| formula | space group | case | theory | remark | result | expt. |
|---|---|---|---|---|---|---|
| orthorhombic LiGaAlSbO6 | Pna21, no. 33 | - | r2SCAN | - | shear modulus of elasticity 69 GPa; modulus of elasticity 178 GPa | - |
| tetragonal Ca4ScIr2ICl | I4/mcm, no. 140 | - | r2SCAN | - | volume per atom 25.8 Å³/atom | - |
| SrBeF4 | Pnma | - | r2SCAN | - | calculated VBM–CBM gap 8.52 eV | - |
| rhombohedral Ti7C6N(3-2-12) surface | R-3, no. 148 | slab: large | r2SCAN | - | E_ads of OH (r2SCAN) 0.05 eV | - |
| Ag2CrO4 | Pnma | - | HSE06 | - | volume per atom 14.5 Å³/atom | volume = 13.99 Å³/atom (diffraction) |
| cubic PdIn2 | Im-3m, no. 229 | - | r2SCAN | - | bulk modulus B 89 GPa | - |
| hexagonal B15PN16 | P63mc, no. 186 | - | HSE06+D3 | - | calculated VBM–CBM gap 3.78 eV | - |
| Be2SnSiAs4 | I-4 | - | r2SCAN | - | r2SCAN high-frequency relative permittivity 10.60 | - |
| trigonal AgZn2RhO4 | P-3m1, no. 164 | - | HSE06 | - | magnetic moment 0.00 Bohr magnetons per atom | - |
| CsAlAs2Se5 | P1 | - | r2SCAN | - | shear modulus of elasticity 7 GPa; modulus of elasticity 18 GPa | - |
| α-lanthanum metal(0001) surface | - | - | r2SCAN | on the second side of (0001) | energy barrier for dissociating gaseous CH4 on the surface (r²SCAN) 0.85 eV; r2SCAN energy of CH4 fragments coadsorbed on neighboring sites -0.76 eV; DFT-r2SCAN transition-state energy for bond cleavage in CH4 0.85 eV | - |
| rock salt rubidium bromide | Fm-3m, no. 225 | - | r2SCAN+rVV10 | - | elongation ratio of the Wulff shape 1; degree of flatness of the equilibrium particle shape 1; weighted surface energy of the Wulff shape 0.17 J/m2; formation energy E_f of 5 nm NPs -1.918 eV per atom | - |
| rhombohedral SrCa3Se4 | R-3m, no. 166 | - | r2SCAN+rVV10 | - | volume per atom 26.9 Å³/atom | - |
| monoclinic Ba2Sr2SnTe5 | C2, no. 5 | H_i | r2SCAN, against HSE06's band edges | - | donor ionization energy ΔE_D from the conduction band edge 1.35 eV; energy of the defect's acceptor level (E_VBM = 0) 0.99 eV; deepest defect transition level, from the nearer of the VBM and CBM 0.99 eV; E_f(H_i⁺, E_F = E_VBM) 0.72 eV | - |
| Ti2Ir2Au2Al | Immm | - | r2SCAN | - | shear modulus of elasticity 80 GPa; modulus of elasticity 212 GPa | - |
| orthorhombic MnNi12Ge2Si10 | Pmmm, no. 47 | - | r2SCAN | - | bulk modulus B 181 GPa | - |
| trigonal V7S8 | P3121, no. 152 | - | r2SCAN | - | theoretical density 4.19 g cm⁻³; energy relative to competing phases 9 meV atom⁻¹; crystal binding energy relative to isolated atoms 5.06 eV per atom | density = 4.545 g/cm³ (eliopoulosite, single crystal, from empirical formula with minor Ni, Fe, Co, Mo, X-ray density) |
| cubic Cs2Ge2O3 | I213, no. 199 | - | r2SCAN+rVV10 | - | formation enthalpy -1.62 eV per atom | - |
| orthorhombic Cr3B2(131) surface | Cmmm, no. 65 | nonmagnetic calculation | r2SCAN | - | electron work function 4.35 eV | - |
| monoclinic Na2Si7As6 | C2/m, no. 12 | - | HSE06 | - | calculated direct gap E_g^dir 1.34 eV | - |
| tetragonal Ba2ZnGaAsO3 | P4/nmm, no. 129 | - | HSE06+D3 | - | calculated direct gap E_g^dir 0.77 eV; calculated E_g^SOC 0.65 eV; theoretical density 6.63 g cm⁻³; energy relative to competing phases 3 meV atom⁻¹ | - |
| triclinic Mn7W(PO4)12 | P1, no. 1 | - | r2SCAN | the magnetic order is undecided | maximum local magnetic moment 2.46 Bohr magnetons; net magnetization 0.28 T; absolute spin polarisation at the Fermi level 98 %; lowest energy among non-FM spin configurations, referenced to FM 2 meV per magnetic atom | - |
| triclinic Ba5Mo4SbO8F21 | P1, no. 1 | - | r2SCAN | - | shear modulus of elasticity 22 GPa; modulus of elasticity 53 GPa | - |
| orthorhombic LuCuO3 | Pnma, no. 62 | - | r2SCAN+U+rVV10 | - | theoretical density 8.88 g cm⁻³; energy relative to competing phases 70 meV atom⁻¹ | - |
| Y2GaSn | P21/m | (012) surface | r2SCAN | - | electron work function 3.81 eV | - |
| NiAg4Sn4 | P-6m2 | (11-22) surface, slab: large | RPBE | - | hydrogen adsorption energy calculated with the RPBE functional -0.01 eV; CO adsorption energy (RPBE) -1.06 eV; H adsorption energy minus CO adsorption energy (RPBE) 1.05 eV | - |
| trigonal SiC (carborundum) | P3m1, no. 156 | - | r2SCAN | - | magnetic moment 0.00 Bohr magnetons per atom | - |
| tetragonal Ca3Al2Te2O12 | I41/acd, no. 142 | - | r2SCAN | - | bulk modulus B 98 GPa | - |
| rhombohedral Ca4HfO6(11-20) surface | R-3c, no. 167 | - | r2SCAN | - | surface formation energy 0.93 J/m2 | - |
| orthorhombic K2TiS3(101) surface | Cmcm, no. 63 | - | r2SCAN+rVV10 | - | surface formation energy 0.40 J/m2 | - |
| monoclinic SiTeSe | Cc, no. 9 | - | r2SCAN with spin-orbit coupling | - | spin splitting at the top of the valence band with the r2SCAN meta-GGA 28 meV; linear spin-splitting coefficient at the valence band maximum (r2SCAN) 0.48 eV Å; Rashba-like share of the spin pattern at the top of the valence band (r2SCAN meta-GGA) 54 %; r2SCAN share of the spin texture along one axis near the VBM 76 %; r2SCAN overall share of valence-band-edge spins along a single axis 76 % | - |
| trigonal CuSbS2 (copper antimony disulphide) | P3m1, no. 156 | - | r2SCAN | - | magnetic moment 0.00 Bohr magnetons per atom | - |